Computed values

formula; symmetry; system; experiment; theory; remark; result
BiInMn2O6; R3; Co substituting for Mn (site 1 of 2), 1 in 8; -; r2SCAN meta-GGA; doubtful: the run may have ended in a false, metastable or unconverged electronic or spin state; ΔE_sub 2.41 eV
SrIrSi; P4/nmm, No. 129; neutral H interstitial, 24-atom supercell, elemental reference states; -; HSE06 hybrid DFT; doubtful: it includes the strain energy of another functional's geometry; E_form -0.51 eV
CaOBr; C2/m, No. 12; 2D sheet, 2 monolayers; -; DFT-LDA; -; electron affinity 5.16 eV
Pd3Nb6S16Br2; P1, No. 1; far configuration; -; OFR2; doubtful: it includes the strain energy of another functional's geometry; pair binding energy (negative = bound) -0.192 eV
HfZrS6; -; 2D sheet; -; DFT (PBEsol); doubtful; electron affinity 5.00 eV
KCuF3; Pm-3m; neutral F vacancy, 40-atom cell; -; HSE06 hybrid DFT; -; electronic DOS in a window of about ±0.4 eV centered on the Fermi energy 0.248 states/eV per atom
lithia; Fm-3m, No. 225; Al dopant on a Li site, substitution level 1/32; -; r2SCAN meta-GGA; doubtful; relative change in mean atomic volume 4.317 %
Ni2PtF8; C2/m, No. 12; -; -; HLE16; not the ground state; largest atomic spin magnetic moment 1.639 Bohr magnetons
In2SSe2; C2/m; sheet, 1 layer; -; DFT-LDA; -; electron affinity 4.82 eV
Ca2Pt2Cd; -; (010) surface slab, around 9 Å in thickness; -; BLYP; -; electronic DOS in a window of about ±0.2 eV centered on the Fermi energy 0.373 states/eV per atom
Pd2Te2SeS; P3m1, No. 156; 2D sheet, 2 monolayers; -; rVV10; -; cleavage energy E_cl 0.95 J/m^2
RuCuAl4; I4/mmm; neutral Al-on-Ru antisite, 24-atom cell; -; DFT (PBEsol); -; electronic DOS in a window of about ±0.4 eV centered on the Fermi energy 0.394 states/eV per atom
Sn2GeSi11; P1, No. 1; In dopant on a Sn site (next to 2 Si and 2 Sn), substitution level 1/4; -; HSE06 hybrid DFT; -; electronic DOS in a window of about ±0.4 eV centered on the Fermi energy 0.034 states/eV per atom
Ti3Cu; P4/mmm, No. 123; neutral Ti vacancy (next to 4 Cu and 8 Ti), 32 atoms/cell; -; DFT (PBEsol); doubtful: the average over energy may be far from the value at the Fermi level itself, and can even change the other way; electronic DOS in a window of about ±0.4 eV centered on the Fermi energy 1.031 states/eV per atom
neodymium ruthenate; I4_1/amd, No. 141; -; Nd2Ru2O7 (Fd-3m): ordered moment 1.54 μB (for Nd, at 0.4 K, by neutron diffraction, on a powder); SOGGA; -; "electronic DOS in a window of about ±0.4 eV centered on the Fermi energy 1.615 states/eV per atom; spin polarization around the Fermi energy 59.28 %; largest atomic spin magnetic moment 2.774 Bohr magnetons"
Ti4FeRh; P4/mmm, No. 123; (110) surface plane, 4.2 Å thin film; -; DFT (PBEsol); -; work function 4.18 eV